Calculated properties

Formula; Space group; Case; Theory; Remark; Result; measured
beta-SnSe; -; under uniaxial strain of +2% in the [001] direction, other dimensions fixed; DFT-LDA; doubtful: the gap is so narrow that the bands may be inverted; mean electron effective mass 0.20 electron masses; -
MnP-type ZrTe; -; at 2 GPa; r²SCAN; -; volume 24.3 Å³ per atom; ZrTe (Pnma) at ambient pressure: volume 24.20 Å³/atom (293 K, diffraction)
IrRu3Ge4; R3, No. 146; -; r²SCAN; -; density of states within about 0.2 eV of the Fermi level 0.650 states/eV per atom; -
CaLa2TiP4; P2/m, No. 10; -; vdW-DF-cx; -; density of states within about 0.2 eV of the Fermi level 0.222 states/eV per atom; -
VMo2TaSe8; P3m1, No. 156; ε_[11-20] = -1.5%, uniaxial; r2SCAN+rVV10; -; net magnetic moment 0.14 μB per atom; -
C6H2Br4; P2_1/c, No. 14; lattice parameters set to C6H2Cl4 values; DD-RSH-CAM; -; calculated band gap 5.25 eV; -
MnCo4Al2In; Pmmm, No. 47; -; AM05; -; net magnetic moment 0.58 μB per atom; -
Zr2CoNiPb2; P-4m2, No. 115; -; MACE-MPA-0 (machine-learned potential); without LO-TO splitting; highest zone-center phonon frequency 218 cm⁻¹; -
PdCo2PtSn2; P3m1, No. 156; lattice parameters set to PdCo2PtGe2 values; HSE12s; -; calculated band gap 0.00 eV; -
Xe; Fm-3m, No. 225; at 4 GPa; r2SCAN+D3(BJ); -; volume 42.1 Å³ per atom; -
CsScMnBr6; P312, No. 149; -; DD-r2SCANH; -; net magnetic moment 0.56 μB per atom; -
SnPt2SSe5; P3m1; +3% biaxial strain in the (0001) plane, other dimensions held; r2SCAN+rVV10; -; density of states within about 0.2 eV of the Fermi level 0.107 states/eV per atom; -
TiCr2AlC2; P6_3/mmc, No. 194; ε_[0001] = +1%, uniaxial; HISS; -; calculated band gap 0.00 eV; -
A15 Cr3Ge; -; biaxially strained by -4.5% in the (111) plane; GGA-PBEsol; doubtful: the average over energy may be far from the value at the Fermi level itself, and can even change the other way; density of states within about 0.2 eV of the Fermi level 0.722 states/eV per atom; -
Cr3Se4; P-1, No. 2; biaxially strained by +3% in the (001) plane; HISS; -; largest spin moment on one atom 3.375 μB; unstrained Cr3Se4 (C2/m): ordered moment 4 μB (for Cr, 4.2 K, Cr I site)
V2RhS4Se2; P3m1, No. 156; -; DFT-LDA; -; "density of states within about 0.2 eV of the Fermi level 0.707 states/eV per atom; spin polarisation near the Fermi level -23.69 %; largest spin moment on one atom 0.664 μB"; -
rock-salt TlCl; -; -; GAM; -; "mean electronic relative permittivity 3.775; long-wavelength refractive index (mean over directions) 1.943; birefringence (extraordinary less ordinary index) 0.000"; "TlCl (Pm-3m): electronic permittivity 5 (square of refractive index, labelled sodium D line); TlCl (cubic, Pm-3m): refractive index 2.198 (at 750 nm)"
Ta6W5Al; Immm, No. 71; -; r2SCAN+rVV10; -; volume 16.7 Å³ per atom; -
HfZrPt12In2; I4/mmm, No. 139; biaxially strained by +4.5% in the (110) plane; r²SCAN; -; volume 16.7 Å³ per atom; -
Te2Se; R3m, No. 160; -; M05-2X; -; calculated smallest direct gap 2.745 eV; -
α-CO; P2_13, No. 198; -; DD-RSH-CAM; -; calculated smallest direct gap 13.00 eV; -
Sr2UMgO6; Fm-3m, No. 225; -; HSE12s; -; volume 13.6 Å³ per atom; -
ZrTeClI; R3m, No. 160; -; DFT-LDA; -; mean electron effective mass 0.60 electron masses; -
Cs2NbO3F; I4mm, No. 107; -; vdW-DF2; -; volume 19.7 Å³ per atom; -
Na2Sn2O5; C2/m, No. 12; -; r²SCAN; doubtful; hole mass (harmonic mean over directions) 3.350 m_e; -
Co2FePtNi2; P4mm, No. 99; -; r²SCAN; -; calculated band gap 0.00 eV; -
anti-Ruddlesden–Popper Ca4Bi2O; -; applied [001]–[100] shear of +2.4%; vdW-DF-C09; -; calculated band gap 0.75 eV; -
Ru2Cu3PtAl6; P4/mmm, No. 123; -; BLYP; doubtful: it includes the strain energy of another functional's geometry; formation energy -0.51 eV per atom; -
CsLaS2; R-3m, No. 166; biaxially strained by -0.8% in the (11-20) plane; r²SCAN; -; volume 32.5 Å³ per atom; -
MnPdP; P4/nmm; on the lattice of MnNiP; r2SCAN+rVV10; -; net magnetic moment 1.17 μB per atom; -
SrCaAgMg; Pm, No. 6; -; GGA-PBEsol; -; volume 31.3 Å³ per atom; -
Mg4SnSe5; R-3m, No. 166; -; GGA-PBEsol; -; formation energy -1.07 eV per atom; -